crystal  space group  case  functional  remark  result  measured
TiTcSn4  I4/mcm  -  DFT-r2SCAN  -  largest atomic moment 0.92 μB; magnetisation 0.00 T; size of the spin polarisation at Fermi level 0.00 %; lead of parallel spins over the best other order -33 meV per magnetic atom  -
wurtzite MgO  P63mc  -  DFT-HSE06  -  calculated least direct gap 5.15 eV; density 2.84 g/cm³; energy above competing phases 94 meV/atom  MgO (Fm-3m): band gap 7.8 eV; MgO (periclase, Fm-3m): density 3.58 g/cm³ (298 K)
Y2NiZn  P21/m  -  r2SCAN+rVV10  -  formation energy -0.3 eV/atom  -
CeOs2Si2  I4/mmm  (001) surface  DFT-PBEsol  -  surface energy 1.7 J/m2  -
Sr2MgH6  P-3m1  -  DFT-HSE06  -  calculated least direct gap 4.15 eV  -
RbNbS3  Cmc21  -  r2SCAN with the gap of HSE06, with independent particles  -  film's extinction coefficient k at 365 nm 0.87; film's refractive index n at 365 nm 2.84  -
Rb2SiAs2  Ibam  -  DFT-r2SCAN  -  bulk modulus 21 GPa  -
Sc2O2Se  P63/mmc  -  DFT-r2SCAN  -  electronic permittivity by r2SCAN 6.43  -
Y2CoIn8  P4/mmm  -  DFT-r2SCAN  the magnetic order is undecided  largest atomic moment 0.53 μB; magnetisation 0.00 T; size of the spin polarisation at Fermi level 0.00 %; lead of parallel spins over the best other order -2 meV per magnetic atom  -
K2HgGeTe4  I-42m  -  DFT-HSE06  -  volume 34 Å³/atom  -
SrLa2Ga6  P6/mmm  spin-orbit: if heavy  anisotropic Eliashberg theory in r2SCAN  -  superconducting temperature by anisotropic Eliashberg theory in r2SCAN, with any correction for spin-orbit coupling 0.3 K  -
Na8Sr  I4/mmm  -  DFT-r2SCAN  -  net magnetic moment 0.0 μB/atom  -
NaBa2O  Cmme  -  rev-vdW-DF2  -  net magnetic moment 0.0 μB/atom  -
MgZnPN3  Cc  -  r2SCAN+rVV10  -  shear modulus 97 GPa; Young's modulus 247 GPa  -
MnAl3  I4/mmm  (111) surface  DFT-r2SCAN  -  work function 4.2 eV  -
MnTi2S6  P-3m1  -  r2SCAN+rVV10  without scattering by spins  lattice thermal conductivity along a at 300 K by the Boltzmann equation in r2SCAN 20.76 W/(m K); lattice thermal conductivity along b at 300 K by the Boltzmann equation in r2SCAN 20.76 W/(m K); lattice thermal conductivity along c at 300 K by the Boltzmann equation in r2SCAN 1.47 W/(m K); mean lattice thermal conductivity with one isotope of each element at 300 K by the Boltzmann equation in r2SCAN 14.47 W/(m K); lattice thermal conductivity in its best direction at 300 K by the Boltzmann equation in r2SCAN 20.76 W/(m K)  -
wurtzstannite Cu2CdGeS4  -  -  DFT-r2SCAN  -  net magnetic moment 0.0 μB/atom  -
HgGaSbTe  R3m  -  DFT-HSE06  -  calculated band gap 0.1 eV  -
In3Se4  R-3m  -  DFT-PBEsol  -  phonon-limited resistivity at 300 K 55 μΩ cm  -
Ba2CuO2Br  R-3m  -  DFT-HSE06  -  highest vibration at Γ, without the longitudinal shift, in HSE06 634 cm⁻¹; scattering efficiency of the strongest Raman line above 50 cm⁻¹ in HSE06 167.8 10⁻⁹ per cm and steradian; scattering efficiency of all the Raman lines above 50 cm⁻¹, longitudinal ones aside, in HSE06 175.3 10⁻⁹ per cm and steradian; share of the strongest Raman line in the spectrum's area, in HSE06 96 %; frequency of the strongest Raman line in HSE06 243 cm⁻¹  -
ScWO4  Cmmm  -  r2SCAN+U  without scattering by spins  lattice thermal conductivity along a at 300 K by the Boltzmann equation in r2SCAN+U 16.17 W/(m K); lattice thermal conductivity along b at 300 K by the Boltzmann equation in r2SCAN+U 14.11 W/(m K); lattice thermal conductivity along c at 300 K by the Boltzmann equation in r2SCAN+U 31.87 W/(m K); lattice thermal conductivity in its best direction at 300 K by the Boltzmann equation in r2SCAN+U 31.87 W/(m K); mean lattice thermal conductivity with one isotope of each element at 300 K by the Boltzmann equation in r2SCAN+U 20.82 W/(m K)  -
Bi2Sn3Te2S4  R-3m  -  r2SCAN+rVV10  -  net magnetic moment 0.0 μB/atom  -
BiMnS2Cl  Pnma  (101) surface  DFT-r2SCAN  -  surface energy 0.2 J/m2  -
CaLaMnSbO6  Pc  -  r2SCAN+U  -  net magnetic moment 0.0 μB/atom  -